Simulation summary

Compound & Symmetry & Case & measured & Functional & Remark & Highest phonon wavenumber at q = 0 (without LO–TO splitting) [cm^-1] \\
\hline
L12 TiIr3 & Pm-3m & -2% biaxial strain in the (111) plane & - & HSE & without LO-TO splitting & 240 \\
AcCuTeO$_6$ & P312 & strained +1.2% in shear between [11-20] and [0001] & - & GGA-PBEsol & without LO-TO splitting & 681 \\
YCuSn & P6$_3$mc & at the lattice parameters of ZrCuSn & - & HISS & without LO-TO splitting & 253 \\
RbLiCl$_2$ & P4/nmm & uniaxial strain ∥ [001]: +2.4% & - & r²SCAN & without LO-TO splitting & 379 \\
Cs$_3$Au$_2$I & P4/mmm & - & - & r²SCAN & without LO-TO splitting & 80 \\
Zn$_4$HgTe$_5$ & R3m & at the lattice parameters of Cd$_4$HgTe$_5$ & - & MACE-MPA-0 (machine-learned potential) & without LO-TO splitting & 141 \\
Al$_4$BAs$_5$ & R3m & - & - & GFN1-xTB (tight binding) & without LO-TO splitting & 580 \\
La3AlO & P4/mmm & - & - & GGA-PBEsol & without LO-TO splitting & 349 \\
sodium nickel dioxide & P2$_1$/c & strained +4.5% in shear between [100] and [010] & - & GGA-PBEsol & without LO-TO splitting & 555 \\
Pt$_5$Au & P4/mmm & - & - & EAM (force field) & without LO-TO splitting & 153 \\
Na$_3$H$_2$F & Immm & pressure: 1.5 GPa & - & GGA-PBEsol & without LO-TO splitting & 863 \\
MgPb2SSe2 & P-3m1 & - & - & GGA-PBEsol & without LO-TO splitting & 254 \\
MgAu$_4$Sn & F-43m & - & - & HSE & without LO-TO splitting & 216 \\
MgAuGaSe$_3$ & Cm & - & - & GGA-PBEsol & without LO-TO splitting & 290 \\
CaMgGe & F-43m & - & - & PET-OMat-S (machine-learned potential) & without LO-TO splitting & 214 \\
Co$_4$Ni & Immm & - & - & MEAM (force field) & without LO-TO splitting & 320 \\
ZrS2 & R-3m & - & ZrS2 (1T trigonal (phase I), P-3m1): highest zone-centre phonon = 332.7 cm⁻¹ (powder, Raman scattering) & rVV10 & without LO-TO splitting & 332 \\
orthorhombic PtSi & Pnma & - & - & HISS & without LO-TO splitting & 426 \\
MgPb3SnS5 & R3m & -1.2% uniaxial strain along [0001] & - & PET-OMAD-S (machine-learned potential) & without LO-TO splitting & 280 \\
monoclinic WO3 & P21/c & at 5 GPa & - & HSE & without LO-TO splitting & 1110 \\
LiLuRuH$_6$ & F-43m & - & - & PET-OMAD-S (machine-learned potential) & without LO-TO splitting & 1904 \\
Sn$_2$GeSiO$_8$ & Cmmm & - & - & r²SCAN & without LO-TO splitting & 834 \\
Pb$_4$GeSn$_3$ & P-43m & - & - & BLYP & without LO-TO splitting & 142 \\
LaSc$_2$Cu & P4mm & at the lattice parameters of LaY$_2$Cu & - & LDA & without LO-TO splitting & 171 \\
niobium diarsenide & C2/m & ε$_{biax}$ = +1.5% in the (001) plane & unstrained NbAs2 (monoclinic, C2/m): highest zone-centre phonon = 300 cm⁻¹ (single crystal, 10 K, polarized Raman scattering) & PET-OMat-S+D3(BJ) (machine-learned potential) & without LO-TO splitting & 266 \\
Pb$_2$Se$_3$S & Fmm2 & - & - & vdW-DF-C09 & without LO-TO splitting & 338 \\
MgCd$_4$S$_2$Se$_3$ & R3m & uniaxial strain ∥ [0001]: -1.5% & - & r²SCAN & without LO-TO splitting & 323 \\
TiP$_2$O$_6$F$_2$ & P-3m1 & ε$_{biax}$ = +1.5% in the (0001) plane & - & r2SCAN+D3(BJ) & without LO-TO splitting & 1146 \\
Rb$_2$CaMgF$_6$ & Fm-3m & pressure: 1.5 GPa & - & r²SCAN & without LO-TO splitting & 495 \\
Mo$_2$BSi & P6$_3$/mmc & - & - & GGA-PBEsol & without LO-TO splitting & 631 \\
CoGa$_2$Al$_6$ & P-62m & - & - & GGA-PBEsol & without LO-TO splitting & 326 \\
SiGe$_5$ & Imm2 & - & - & r²SCAN & without LO-TO splitting & 395 \\